With DFT (PBEsol), we obtain for tetragonal WO3 [P4/ncc] (remark: doubtful: the cell's symmetry or starting geometry may have kept it from a lower structure) a calculated min. direct gap of 0.553 eV. In experiments on WO3 (P21/c), the smallest direct gap is 3.5 eV (direct optical gap, photoelectrochemical).
With SCAN0, we obtain for MgGeO3 [P21/m] (-1.5% uniaxial strain along [010]) a calculated min. direct gap of 6.542 eV. Experimentally, unstrained MgGeO3 (Pbca) has an optical gap of 5.68 eV (polycrystal, 295 K, diffuse reflectance).
Calculations on La<sub>2</sub>PbI<sub>2</sub> [R-3m] with GW (G₀W₀@r²SCAN) yield a calculated min. direct gap of 0.900 eV and a median optical transition energy E<sub>med</sub> of 2.442 eV.
Calculations on TiGeO<sub>4</sub> [I-4m2] with HSE06 hybrid DFT yield a calculated min. direct gap of 4.264 eV.